Simulation summary

ordered In$_{0.5}$Ga$_{0.5}$As [#156], neutral vacancy on the gallium sublattice (VGa), 36-atom supercell, elemental reference states
functional: GGA-PBE
defect formation energy: 3.0 eV

3R-molybdenum sulfoselenide
functional: GW (G₀W₀@LDA)
remark: doubtful
calculated band gap: 1.1 eV
measured: MoSeS (P3m1): optical gap 1.78 eV (film, 1 layer, 0 K, photoluminescence of the neutral exciton)

indium monoarsenide (InAs) [#166], iron at the indium position (FeIn), doped at 1 in 16, biaxially strained by +0.8% in the (111) plane
functional: GGA-PBEsol
cell parameter a: 4.030 Å
c: 9.624 Å
average distance from the impurity site to the 6 nearest atoms: 2.355 Å
atomic volume change ΔΩ/Ω$_{0}$: -0.638 %

TaNbN [#129], (100) face, film thickness 4.7 Å
functional: r²SCAN
work function Φ: 3.8 eV